With DFT (PBE), we obtain for tetragonal B2CrIr5Mg2 (P4/mbm) a unit cell dimension a of 9.461 Å and a cell length c of 2.923 Å.

Calculations on hexagonal Ge2MoTi (P-6m2) (+2.4% biaxial strain in the (0001) plane) with DFT (r2SCAN) yield a unit cell dimension a of 3.114 Å, a cell length c of 7.736 Å, a mass density of 7.387 g/cm^3, a nearest-neighbor distance averaged over all atoms of 2.621 Å, a shortest Ge–neighbor distance in the first coordination shell of 2.600 Å and a largest Ge–ligand distance in the first coordination shell of 3.114 Å.

With DFT (PBEsol), we obtain for orthorhombic C4Ir4SrY (F222) (at 4 GPa) a unit cell dimension a of 6.393 Å, a b lattice parameter of 9.265 Å, a cell length c of 9.330 Å, a mass density of 11.94 g/cm^3, a nearest-neighbor distance averaged over all atoms of 2.153 Å and a shortest Ir–neighbor distance in the first coordination shell of 1.965 Å.

Calculations on orthorhombic GaIn3P4 (Pmm2) (+3% biaxial strain in the (001) plane) with DFT (PBEsol) yield a unit cell dimension a of 4.195 Å, a b lattice parameter of 8.409 Å, a cell length c of 5.578 Å, a mass density of 4.541 g/cm^3, a nearest-neighbor distance averaged over all atoms of 2.476 Å and a shortest In–neighbor distance in the first coordination shell of 2.547 Å.

Calculations on Si2GeSn (P3m1) (-2.25% uniaxial strain along [1-100]) with DFT (PBEsol) yield a unit cell dimension a of 3.987 Å, a cell length c of 6.757 Å, a mass density of 4.347 g/cm^3, a nearest-neighbor distance averaged over all atoms of 2.441 Å, a shortest Si–neighbor distance in the first coordination shell of 2.398 Å and a largest Si–ligand distance in the first coordination shell of 2.596 Å.

With DFT (PBEsol), we obtain for hexagonal tungstic oxide (P6/mmm) (at 1.5 GPa) a unit cell dimension a of 7.386 Å, a cell length c of 3.800 Å, a mass density of 6.433 g/cm^3, a nearest-neighbor distance averaged over all atoms of 1.901 Å, a shortest W–neighbor distance in the first coordination shell of 1.900 Å and a largest W–ligand distance in the first coordination shell of 1.903 Å. When WO3 (P6/mmm) at ambient pressure is measured, a = 7.298, c = 3.899 Å (powder, diffraction). When WO3 (γ, monoclinic, distorted ReO3 type, P21/c) at ambient pressure is measured, the density is 7.21 g/cm³ (295 K).

With DFT (PBE), we obtain for SrAl2HfO6 (P4/mmm) a unit cell dimension a of 3.718 Å, a cell length c of 7.455 Å, a mass density of 6.704 g/cm^3, a nearest-neighbor distance averaged over all atoms of 1.997 Å, a shortest Hf–neighbor distance in the first coordination shell of 2.461 Å and a largest Hf–ligand distance in the first coordination shell of 2.629 Å.

With DFT (PBE), we obtain for monoclinic CTaW (C2/m) (-1.2% biaxial strain in the (001) plane) a unit cell dimension a of 10.83 Å, a b lattice parameter of 3.055 Å, a cell length c of 5.384 Å, a mass density of 15.99 g/cm^3, a nearest-neighbor distance averaged over all atoms of 2.134 Å and a shortest W–neighbor distance in the first coordination shell of 2.119 Å.

Calculations on an isolated sheet of S3SeSn2 (+1.5% uniaxial strain along a shortest lattice vector) with DFT (r2SCAN) yield a unit cell dimension a of 3.769 Å, a b lattice parameter of 12.79 Å, a nearest-neighbor distance averaged over all atoms of 2.586 Å, a distance between the outermost atomic planes of 3.242 Å, a shortest Se–neighbor distance in the first coordination shell of 2.696 Å and a largest Se–ligand distance in the first coordination shell of 2.700 Å.

With DFT (LDA), we obtain for Cu2SSe (P3m1) (+1.5% biaxial strain in the (0001) plane) a unit cell dimension a of 3.842 Å, a cell length c of 16.52 Å, a mass density of 5.619 g/cm^3, a nearest-neighbor distance averaged over all atoms of 2.259 Å, a shortest Cu–neighbor distance in the first coordination shell of 2.219 Å and a largest Cu–ligand distance in the first coordination shell of 2.352 Å.

Calculations on monoclinic GeN2OSi (Cm) (-2.25% biaxial strain in the (100) plane) with DFT (PBEsol) yield a unit cell dimension a of 10.19 Å, a b lattice parameter of 2.916 Å, a cell length c of 4.672 Å, a mass density of 3.879 g/cm^3, a nearest-neighbor distance averaged over all atoms of 1.699 Å and a shortest Ge–neighbor distance in the first coordination shell of 1.767 Å.

Calculations on monoclinic B2C3Th3 (P2/m) with DFT (r2SCAN) yield a unit cell dimension a of 3.747 Å, a b lattice parameter of 3.792 Å, a cell length c of 9.248 Å, a mass density of 9.664 g/cm^3, a nearest-neighbor distance averaged over all atoms of 2.065 Å and a lattice angle β of the conventional cell of 99.73 °. In experiments on it, a = 3.703 Å (single crystal, single-crystal X-ray diffraction, on the paper's own axes) and the density is 9.94 g/cm³ (from unit cell).

Calculations on magnetite (ferrosoferric oxide) (Fd-3m) with DFT (PBE) yield a unit cell dimension a of 8.402 Å, a mass density of 5.186 g/cm^3 and a nearest-neighbor distance averaged over all atoms of 1.936 Å. Experiment gives Fe3O4 (Fd-3m) a = 8.391 Å (magnetite) and a density of 5.24 g/cm³ (spinel, 293 K).

Calculations on tetragonal AlNbO6Pb2 (P4/mmm) (-1% biaxial strain in the (001) plane) with DFT (PBE) yield a unit cell dimension a of 3.944 Å, a cell length c of 7.962 Å, a mass density of 8.448 g/cm^3, a nearest-neighbor distance averaged over all atoms of 2.102 Å, a shortest Al–neighbor distance in the first coordination shell of 1.972 Å and a largest Al–ligand distance in the first coordination shell of 1.973 Å.

Calculations on forsterite (dimagnesium silicate) (Pnma) (-1.5% uniaxial strain along [100]) with DFT (PBEsol) yield a unit cell dimension a of 10.04 Å, a b lattice parameter of 6.005 Å, a cell length c of 4.774 Å, a mass density of 3.247 g/cm^3, a nearest-neighbor distance averaged over all atoms of 1.760 Å and a shortest Mg–neighbor distance in the first coordination shell of 2.024 Å. Experiment gives Mg2SiO4 (Pnma) a = 10.207, b = 5.984, c = 4.754 Å (diffraction, on the paper's own axes). Experiment gives unstrained Mg2SiO4 (forsterite, Pnma) a density of 3.22 g/cm³ (theoretical density).

Calculations on tetragonal AsBaCaLuO6 (P42/mmc) with DFT (PBE) yield a unit cell dimension a of 5.710 Å, a cell length c of 8.047 Å, a mass density of 6.623 g/cm^3, a nearest-neighbor distance averaged over all atoms of 2.093 Å, a shortest As–neighbor distance in the first coordination shell of 1.865 Å and a largest As–ligand distance in the first coordination shell of 1.874 Å.